Crystal; Space group; Case; Method; Remark; Result; measured
MgSc2SnO6; P-6m2, no. 187; -; hybrid DFT (HSE06); -; "lattice constant a 3.487 Å; lattice constant c 11.39 Å; density 4.556 g/cm³; mean distance to the nearest neighbour 1.996 Å"; -
SnW2S8; P-3m1; -; vdW-DF; -; density of states within about 0.4 eV of the Fermi level 0.513 states/eV per atom; -
Zr4Ni5Ag3Sn4; P-43m; on the lattice of Zr4Ag3Pd5Sn4; DFT (r2SCAN); -; density of states within about 0.4 eV of the Fermi level 0.392 states/eV per atom; -
cinnabar-type HgSe; P3221; +1.2% shear strain between [11-20] and [1-100]; HSE06+D3(BJ); -; electron effective mass 0.47 electron masses; unstrained HgSe (zinc blende, F-43m): electron mass 0.03 m_e
CdSrSc4O8; P-31m, no. 162; -; SCAN+rVV10; -; formation energy -3.02 eV per atom; -
Zn2InSb2; I4/mmm, no. 139; under biaxial strain of +1.2% in the (110) plane; HSE12s; -; volume 26.0 Å³ per atom; -
In5AlP4Sb2; Cm; +1% uniaxial strain along [010], other dimensions held; optPBE-vdW; -; calculated band gap 0.00 eV; -
beta-lutetium disilicate; -; 4.5 GPa; DFT (PBEsol); -; volume 12.1 Å³ per atom; Lu2Si2O7 (C2/m) at ambient pressure: volume 12.51 Å³/atom (293 K, diffraction)
MoReS2Te2; Imm2, no. 44; -; rSCAN; -; calculated band gap 0.00 eV; -
Mg4Sn3S7; Imm2, no. 44; -; DFT (r2SCAN); -; volume 21.0 Å³ per atom; -
Ru2Mn; P-3m1, no. 164; -; MACE-MPA-0 (machine-learned potential); not the ground state; volume 13.7 Å³ per atom; -
Nb2NiPt; P2/m, no. 10; (001)-plane biaxial strain: +1.5%, cell clamped out of plane; DFT (r2SCAN); -; "mean distance to the nearest neighbour 2.679 Å; shortest distance from Nb to its first shell of neighbours 2.631 Å; longest distance from Nb to its first shell of neighbours 3.015 Å"; -
CoFe8Pt3; P2/m, no. 10; -; DFT (PBEsol); -; "longitudinal speed of sound in a polycrystal 4.852 km/s; transverse speed of sound in a polycrystal 2.436 km/s; elastic Debye temperature 352.3 K"; -
CdHg3STe3; Amm2, no. 38; under biaxial strain of +2% in the (001) plane; DFT (r2SCAN); -; volume 33.3 Å³ per atom; -
Mo3GaC2; P63/mmc; -; DFT (r2SCAN); -; "elastic constant C33 353.8 GPa; elastic constant C44 121.3 GPa; Poisson's ratio (Hill average) 0.296; longitudinal speed of sound in a polycrystal 6.665 km/s; transverse speed of sound in a polycrystal 3.590 km/s; elastic Debye temperature 516.0 K"; -
TiTaRe3; Fmm2; -1.2% biaxial strain in the (001) plane; DFT (PBEsol); -; volume 15.0 Å³ per atom; -
Ta2MoS4Se2; P-6m2, no. 187; (0001)-plane biaxial strain: +3%, cell clamped out of plane; hybrid DFT (HSE06); -; calculated band gap 0.00 eV; -
Mg2Ga2S5; P-3m1, no. 164; under biaxial strain of -2% in the (0001) plane; HSE06+D3; -; "calculated smallest direct gap 2.673 eV; energy relative to the unstrained cell 8.271 meV/atom; mean in-plane stress, positive in tension -3.302 GPa"; -
krypton (Kr); P6_3/mmc, no. 194; -; LDA (VWN); doubtful; hole mass (harmonic mean over directions) 2.990 m_e; -
InAl3P3Sb; Pmm2, no. 25; uniaxial strain ∥ [001]: +2%, transverse dimensions constant; MACE-MPA-0 (machine-learned potential); -; "energy relative to the unstrained cell 3.078 meV/atom; uniaxial stress, positive in tension 2.027 GPa"; -
Ga5NAs2Sb2; R3m, no. 160; -; hybrid DFT (HSE06); -; calculated band gap 0.00 eV; -
RbAgCdS2; P2/c, no. 13; -; PET-OMAD-S (machine-learned potential); -; "shear modulus (Hill average) 5.59 GPa; Young's modulus (Hill average) 15.32 GPa; Poisson's ratio (Hill average) 0.370; longitudinal speed of sound in a polycrystal 2.395 km/s; transverse speed of sound in a polycrystal 1.088 km/s; elastic Debye temperature 123.3 K"; -
SiSn; P6_3mc, no. 186; -; PET-OMAD-S (machine-learned potential); -; lowest optical phonon at the zone centre (negative if imaginary) 46.66 cm⁻¹; -
Mn13Sn3; Pm-3m; -; PET-OMat-S (machine-learned potential); -; volume 13.2 Å³ per atom; -
InB2; P6/mmm, no. 191; -; DFT (r2SCAN); -; "lattice constant a 3.129 Å; lattice constant c 4.172 Å; density 6.404 g/cm³; mean distance to the nearest neighbour 2.124 Å"; -
NiTi; P31m, no. 157; -2% [0001] uniaxial strain; PET-OMat-S (machine-learned potential); -; volume 13.5 Å³ per atom; unstrained NiTi (P21/m): volume 13.70 Å³/atom (diffraction)
La2Au6Tl; P-3m1; -; HISS; without LO-TO splitting; highest zone-center phonon 137 cm⁻¹; -
zircon-type ScVO4; I41/amd; +2% biaxial strain in the (001) plane; hybrid DFT (HSE06); -; volume 12.1 Å³ per atom; unstrained ScVO4 (I41/amd): volume 11.72 Å³/atom (diffraction)
CsMg4SbBi2; P4/mmm, no. 123; -; DFT (r2SCAN); -; bulk modulus 23 GPa; -
Ta2Cu; Fmmm, no. 69; at the lattice parameters of Ta2Au; DFT (PBEsol); -; calculated band gap 0.00 eV; -
HfMnCoRh; F-43m, no. 216; -; DFT (r2SCAN); -; formation energy -0.59 eV per atom; -
Ge4SeTe3; Cm, no. 8; under biaxial strain of -3.6% in the (001) plane; hybrid DFT (HSE06); -; "calculated smallest direct gap 0.957 eV; energy relative to the unstrained cell 7.951 meV/atom; mean in-plane stress, positive in tension -0.642 GPa"; -